Simulation summary

InTi2N (R3m) / AM05 / average volume per atom: 14.1 Å³/atom
RuHfI6 (P-31m), -0.75% (0001) biaxial strain / r2SCAN+D3(BJ) / average volume per atom: 35.7 Å³/atom
In2B3AsBi4 (R3m) / DFT-HSE06 / average volume per atom: 24.5 Å³/atom
Cd6Te5Se (Cm) / DFT-PBEsol / average volume per atom: 33.1 Å³/atom
CdMg3SSeTe2 (Cm) / DFT-PBEsol / average volume per atom: 28.9 Å³/atom
sodium yttrium oxide (P63/mmc), +1% strain applied along the [11-20] axis / PET-OMat-S (machine-learned potential) / average volume per atom: 14.4 Å³/atom [experiment: unstrained NaYO2 (C2/c): volume 13.62 Å³/atom (diffraction)]
AlGaOs (I4mm) / DFT-PBEsol / average volume per atom: 13.8 Å³/atom
Sc2TeSe3 (P1), -3% (010) biaxial strain / DFT-PBEsol / average volume per atom: 23.9 Å³/atom
Al3Sc3N2O6 (C2/m) / r2SCAN+D3(BJ)-ATM / average volume per atom: 10.7 Å³/atom
palmierite-type Nb2Ba3O8 (R-3m), -1.6% (0001) biaxial strain / SevenNet-l3i5 (machine-learned potential) / average volume per atom: 17.8 Å³/atom [experiment: unstrained Nb2Ba3O8 (R-3m): volume 17.29 Å³/atom (diffraction)]
CaLa2Ir (R3m) / r2SCAN+SOC / average volume per atom: 38.0 Å³/atom
Ag4SiGeTe6 (Cm) / HSE12+SOC / average volume per atom: 31.1 Å³/atom
VAu4 (Fmmm) / DFT-PBEsol / average volume per atom: 16.2 Å³/atom
AlFe2Zr2 (Immm) / DFT-HSE06 / average volume per atom: 16.0 Å³/atom
VW3Si2C6 (P3m1), at 5 GPa / DFT-r2SCAN / average volume per atom: 11.5 Å³/atom
HgMgO2 (P63/mmc) / MS0 / average volume per atom: 13.4 Å³/atom
InGa2N3 (Imm2), at 7.5 GPa / DFT-PBEsol / average volume per atom: 12.1 Å³/atom
Lu2O2Te (P-3m1), +0.5% (10-10) biaxial strain / r2SCAN+D4 / average volume per atom: 17.8 Å³/atom
TiZr2Te6 (P-3m1) / r2SCAN+D3(BJ) / average volume per atom: 29.4 Å³/atom
Ti5ZrC6 (P-3m1) / GFN1-xTB (tight binding) / average volume per atom: 10.1 Å³/atom
AlCuNiZr (P-6m2) / DFT-HSE06 / average volume per atom: 14.9 Å³/atom
calcium pyroniobate (C2/m) / SevenNet-0 (machine-learned potential) / average volume per atom: 16.7 Å³/atom [experiment: Ca2Nb2O7 (Pna21): volume 12.73 Å³/atom (293 K, diffraction)]
MgZnPtO4 (Imma) / SevenNet-l3i5 (machine-learned potential) / average volume per atom: 11.5 Å³/atom
Al2RbKSi2 (P4mm) / DFT (LDA) / average volume per atom: 24.3 Å³/atom